Calculated properties

compound  symmetry  system  functional  remark  result  lab value
Ni9CrSc2  P4/mmm, #123  +0.5% uniaxial strain along [001]  PBEsol+DMFT  -  largest long-lived d-shell local moment in the paramagnetic state 1.672 μB; largest instantaneous d-shell magnetic moment 2.614 μB; mass enhancement m*/m 2.314  -
Ni5Co3  Pmm2, #25  -  SevenNet-0 (machine-learned potential)  -  arithmetic mean of the Voigt and Reuss shear moduli 71.06 GPa; isotropic Young's modulus in the Voigt–Reuss–Hill (VRH) scheme 188.3 GPa; VRH Poisson's ratio 0.325; longitudinal wave velocity of the polycrystalline aggregate 5.532 km/s; polycrystalline transverse sound velocity 2.818 km/s; θ_D from the mean sound velocity 423.9 K  -
W2SSe3  P3m1, #156  -  LAK  doubtful: it includes the strain energy of another functional's geometry  energy relative to the Imm2 ordering 4.407 meV atom⁻¹  -
NiLuLiGe  F-43m, #216  -  PBEsol  -  CBM effective mass 0.55 mₑ  -
CdSr2O2I2  C2/m, #12  -  HSE06+BSE  -  refractive index at 589 nm including excitonic effects 2.287  -
cubic antiperovskite Ca3GeO  Pm-3m  +3% biaxial strain in the (001) plane, other dimensions held  PBEsol  -  reflectivity R(λ = 589 nm) 38.79 %; index of refraction at 589 nm 3.315; optical extinction coefficient at a wavelength of 589 nm 1.744; index of refraction at 193 nm 0.839; optical extinction coefficient at a wavelength of 193 nm 1.570  -
NiCu2Mn2O6  R3  -  PBEsol  doubtful  orientationally averaged effective hole mass (harmonic average) 1.853 mₑ  -
SiGe  P-3m1, #164  -  M06-SX  -  calculated minimum direct band gap 1.333 eV  -
Ni2PdAl  P4/mmm  on the lattice of PdPt2Al  PBEsol  -  magnetic moment 0.17 μ_B/atom  -
rutile tungsten dioxide  -  -  OFR2  -  mean density of states in a window of roughly ±0.2 eV centred on E_F 0.297 states/eV per atom  -
Al7PSb6  I-4m2  -  r²SCAN  -  CBM effective mass 0.28 mₑ  -
C4H10O  P1, #1  at 1.5 GPa  rVV10  -  volume per atom 6.8 Å^3/atom  C4H10O (P1) at ambient pressure: volume 7.99 Å³/atom (110 K, diffraction)
SnSb2Te4  R-3m  at 3 GPa  r²SCAN+rVV10  -  volume per atom 30.5 Å^3/atom  SnSb2Te4 (R-3m) at ambient pressure: volume 31.94 Å³/atom (diffraction)
Al3PtIr2  P4/mmm, #123  -  PBEsol  without LO-TO splitting  top zone-centre optical mode 410 cm-1  -
Mn2Mg5Ga  Pbam  -  MS0  -  mean density of states in a window of roughly ±0.4 eV centred on E_F 0.508 states/eV per atom; degree of spin polarisation around E_F -32.21 %; maximum site-projected spin moment 3.981 μB  -
Hf2FePtSb2  I-42d  -  PBEsol  -  calculated minimum direct band gap 1.239 eV  -